Computed values

## Sc2Ge2O5 [P-3m1]
r²SCAN+rVV10 results
m$_e$*: 0.59 m_e

## Ti₂HfSrBa₂O₉ [Cmmm], (001) in-plane biaxial strain of -2%
PBE results
E(ε) − E(0): 12.32 meV/atom
mean in-plane stress σ$_∥$ (positive = tensile): -7.444 GPa

## GeZr$_2$O$_6$ [Immm, #71]
r2SCAN results
m$_e$*: 0.57 m_e

## ZrHfGeO$_6$ [P3m1, #156]
r2SCAN results
hole eff. mass (directional harmonic avg.): 1.038 m_e

## 51R-SiC [R3m, #160]
PBE results
formation enthalpy: -0.3 eV/atom
expt.: SiC (phase not stated): formation enthalpy = -65.3 kJ/mol (298 K, marked uncertain)

## WSe$_2$, freestanding sheet, in-plane strain: +1%, biaxial
rSCAN results
electron affinity χ: 3.9 eV

## GaIn$_3$Se$_3$S, freestanding sheet, in-plane strain: +1.5%, biaxial
PBEsol results
ionisation energy: 6.0 eV

## KNbO3 [Pm-3m], -1% biaxial strain in the (001) plane
HSE06@PBE results
computed direct band gap: 4.081 eV

## SnGeO2, sheet, -1.2% uniaxial strain along a shortest lattice vector
HSEsol results
ionisation energy: 6.2 eV

## Rb2Pd3Se4 [Fddd], +1.5% biaxial strain in the (001) plane
MACE-MPA-0+D3(BJ) (machine-learned potential) results
cell volume per atom: 26 Å3/atom

## Li$_3$As [P6/mmm, #191]
GLLB-SC results
computed E$_g$: 2.3 eV

## Sn$_3$C [P$\bar{3}$m1, #164]
r²SCAN+rVV10 results
remark: doubtful: it includes the strain energy of another functional's geometry
formation enthalpy: 0.8 eV/atom

## Sr$_3$SO$_6$, freestanding sheet
LDA results
electron affinity χ: 2.0 eV

## Li2SnWO6 [R3]
PET-OMat-S (machine-learned potential) results
remark: without LO-TO splitting
ω$_{max}$(Γ): 829 cm⁻¹

## Ga$_3$ScO$_6$ [Cm, #8], under biaxial strain of +0.8% in the (001) plane
GFN1-xTB (tight binding) results
cell volume per atom: 10 Å3/atom

## PrPdInO4 [I4mm]
PBE results
average DOS within approximately ±0.2 eV of the Fermi level: 0.626 states/eV per atom
spin polarization P close to the Fermi level: 86.68 %
maximum spin magnetic moment on a single atom: 1.667 Bohr magnetons

## Ba2TiSnO6 [P4/mmm]
rigid-ion Morse (force field) results
cell volume per atom: 13 Å3/atom

## GeSb$_2$S$_4$, freestanding sheet
LDA results
remark: doubtful: the gap is so narrow that the bands may be crossed or inverted
computed direct band gap: 0.377 eV

## Fe3CoPtNi [P3m1], -0.75% biaxial strain in the (0001) plane
LDA results
unit-cell parameter a: 3.932 Å
length of lattice vector c: 4.988 Å
crystal density: 11.94 g/cm3
mean nearest-neighbour distance: 2.356 Å
shortest Pt–X distance (X in the first shell): 2.486 Å
longest center-to-vertex distance in the Pt coordination polyhedron: 2.727 Å

## NbTa$_2$C$_3$ [P$\bar{6}$2c, #190]
PBEsol results
formation enthalpy: -0.1 eV/atom

## AlIn$_5$Sb$_6$ [P3m1, #156]
PBE results
formation enthalpy: -0.1 eV/atom

## InScO$_3$ [R3c, #161], keeping the InGaO$_3$ lattice
PBEsol results
static dielectric constant: 13

## Ni$_6$FeMn [P4/mmm, #123]
LDA results
remark: doubtful: it includes the strain energy of another functional's geometry
formation enthalpy: -0.1 eV/atom

## Al$_2$PAs [P3m1, #156]
LDA results
hole eff. mass (directional harmonic avg.): 0.357 m_e

## SrH$_4$As$_2$O$_8$ [P$\bar{1}$, #2]
SevenNet-0 (machine-learned potential) results
polycrystalline shear modulus in the Voigt-Reuss-Hill approximation: 18.83 GPa
E$_{Hill}$: 48.05 GPa
VRH Poisson's ratio: 0.276
speed of sound (longitudinal, polycrystalline): 4.290 km s⁻¹
transverse sound velocity v$_t$ of the polycrystalline aggregate: 2.386 km s⁻¹
Θ$_D$ (elastic): 342.1 K

## K2SbNbO6 [Pmm2], -3% biaxial strain in the (100) plane
PBE0@PBE results
computed E$_g$: 3.7 eV

## bcc Ta
r2SCAN results
crystal density: 16.55 g/cm3
mean nearest-neighbour distance: 2.868 Å
unit-cell parameter a: 3.311 Å
mean distance between the tantalum site and the 8 closest atoms: 2.868 Å
expt.: density = 16.69 g/cm³ (given as specific gravity), a = 3.303 Å (cubic)

## MgS [P6$_3$mc, #186]
PBE results
cell volume per atom: 24 Å3/atom
expt.: MgS (Fm-3m): volume = 17.61 Å³/atom (diffraction)

## W$_3$S$_4$Se$_2$, freestanding sheet
PBE results
computed E$_g$: 1.7 eV

## rhombohedral In$_2$O$_3$
PBEsol+D3(BJ) results
computed E$_g$: 1.0 eV
expt.: optical gap = 3.7 eV (corundum (α))

## AlIn$_2$YO$_6$ [R3, #146], -0.8% uniaxial strain parallel to [0001]
r2SCAN results
m$_e$*: 0.33 m_e

## Ti$_2$SrPbO$_6$ [P4/mmm, #123], P = 20 GPa
revPBE results
computed E$_g$: 1.5 eV
expt.: Pb0.5Sr0.5TiO3 (alloy): optical gap = 3.55 eV (film)